DFT results

Calculations on a nanosheet of SnPtSe4 (tin platinum selenide) with PBE (remark: doubtful: it includes the strain energy of another functional's geometry) yield a heat of formation of -0.37 eV/atom.
Calculations on trigonal Br1 Co2 N1 (P3m1, trigonal) with PBEsol (remark: doubtful) yield a net magnetic moment μ of 0.28 Bohr magnetons per atom.
Calculations on monoclinic ZrO2 (P2_1/c, monoclinic) (ε_biax = -1.5% in the (010) plane, all other strains zero) with PBE yield a computed energy gap of 3.63 eV. In experiments on unstrained ZrO2 (P21/c), the band gap is 5.3 eV.
With PBE, we obtain for orthorhombic Co-Al compound CoAl (Pmm2, orthorhombic) (uniaxial [001] strain of -0.75%) an atomic volume of 12.2 Å³ per atom.
Calculations on monoclinic Ti-Ta-Ir-Co compound TiTa2IrCo8 (Cm, monoclinic) with PBE yield a density of states within about 0.4 eV of the Fermi energy of 1.133 states/eV per atom.
Calculations on a nanosheet of S1 Se1 W1 with PBEsol yield an electron affinity χ of 3.56 eV.
Calculations on In2GeSnO7 (Cm) with PBE yield a conduction-band effective mass of 0.20 m_e.
Calculations on trigonal S3 Se1 Sn2 (P3m1, trigonal) with HSE06@PBE yield a computed direct band gap of 1.655 eV.
Calculations on monoclinic Ge1 O8 Si3 (C2/m, monoclinic) (+1% isotropic strain within the (100) plane) with PBE yield a computed energy gap of 3.71 eV.
With HSE06@PBE, we obtain for gamma-TeO2 (P2_12_12_1, orthorhombic) (uniaxial [100] strain of +2.4%) a computed direct band gap of 4.372 eV. In experiments on unstrained TeO2 (alpha-TeO2 (paratellurite), P41212), the smallest direct gap is 3.79 eV (powder, diffuse reflectance spectroscopy).
With PBE, we obtain for orthorhombic Au-Pd-In-Sn compound Au4PdIn2Sn (Pmm2, orthorhombic) an atomic volume of 20.7 Å³ per atom.
With PBEsol, we obtain for SrAuSi3 (I4mm) (+2.25% biaxial strain in the (001) plane) (remark: doubtful) a total energy per atom referenced to zero strain of 8.528 meV per atom.
Calculations on tetragonal LiCaSb (lithium calcium antimonide) (P4/nmm, tetragonal) (+1% isotropic strain within the (001) plane) with WC yield a computed energy gap of 0.85 eV.
With rVV10, we obtain for hexagonal MoTaTe4 (molybdenum tantalum telluride) (P-6m2, hexagonal) a DOS at the Fermi level of 0.659 states/eV per atom.
With PBEsol, we obtain for Pb5Cl2Br8 (P4/n) (remark: without LO-TO splitting) a highest optical phonon frequency at Γ of 187 cm-1.
With PBE, we obtain for Pb2InN (Cmcm) a heat of formation of 0.41 eV/atom.
Calculations on MoRu2IrO8 (Pmmm) with PBE yield a density of states within about 0.4 eV of the Fermi energy of 0.615 states/eV per atom, a spin polarization ratio near the Fermi energy of 8.65 % and a maximum site-projected spin moment of 0.902 Bohr magnetons.
With PBE, we obtain for tetragonal Ca2Mn2N (calcium manganese nitride) (P4/mmm, tetragonal) (+1% isotropic strain within the (001) plane) a lattice strain Δd/d0 of the (001) planes of -0.321 %.
Calculations on tetragonal Ge1 O2 Pb1 (P4mm, tetragonal) with rev-vdW-DF2 yield a minimum optical phonon frequency ω_min at the Γ point (imaginary modes negative) of 47.38 cm-1.
With MACE-MPA-0 (machine-learned potential), we obtain for orthorhombic BaI2 (Pnma) (+4.5% biaxial strain in the (001) plane) a minimum optical phonon frequency ω_min at the Γ point (imaginary modes negative) of 12.52 cm-1.
Calculations on tetragonal NaLiAl2Se4 (sodium lithium aluminum selenide) (P4/mmm, tetragonal) with LDA yield a computed energy gap of 0.00 eV.
With PBEsol, we obtain for MgCdZnO3 (P3m1) (-2% biaxial strain in the (0001) plane) an atomic volume of 10.4 Å³ per atom.
Calculations on tetragonal Cu2S (copper sulfide) (P4_32_12, tetragonal) (uniaxial [110] strain of +0.5%) with PET-OMat-S (machine-learned potential) (remark: without LO-TO splitting) yield a highest optical phonon frequency at Γ of 310 cm-1.
Calculations on elpasolite Cs2LiYCl6 with r2SCAN yield a minimum optical phonon frequency ω_min at the Γ point (imaginary modes negative) of 49.70 cm-1, an average high-frequency dielectric constant of 2.809, an isotropically averaged refractive index n(λ → ∞) of 1.676 and a signed birefringence (nε − nω) of 0.000. When it is measured, the refractive index is 1.81 (at 305 nm).
Calculations on monoclinic Ge1 O8 Si1 Sn2 (Pm, monoclinic) with r2SCAN+rVV10 yield a conduction-band effective mass of 0.24 m_e.
With r2SCAN, we obtain for chalcopyrite BeSnAs2 (I-42d) (+1% uniaxial strain along [110]) a computed energy gap of 0.95 eV.
With PBE, we obtain for rhombohedral Br1 O3 Rb1 (R3m, rhombohedral) (remark: without LO-TO splitting) a highest optical phonon frequency at Γ of 759 cm-1.
With PBEsol, we obtain for InAuO (Cmme) (-2% biaxial strain in the (100) plane) an atomic volume of 19.5 Å³ per atom.
With TASK, we obtain for rhombohedral Lu4Ti3O12 (lutetium titanium oxide) (R-3, rhombohedral) (P = 16 GPa) a computed direct band gap of 3.613 eV.
With PBEsol, we obtain for tetragonal HfZrO4 (hafnium zirconium oxide) (P-4m2, tetragonal) (with the lattice vectors of HfTiO4) a minimum optical phonon frequency ω_min at the Γ point (imaginary modes negative) of 139.5 cm-1, an average high-frequency dielectric constant of 5.406, an isotropically averaged refractive index n(λ → ∞) of 2.325 and a signed birefringence (nε − nω) of -0.041.
With r2SCAN, we obtain for Au4SnSb (R3) (at 6 GPa) a density of states within about 0.2 eV of the Fermi energy of 0.341 states/eV per atom.
Calculations on rhombohedral As1 H1 Te3 (R-3, rhombohedral) (P = 0.5 GPa) with vdW-DF yield an atomic volume of 26.3 Å³ per atom.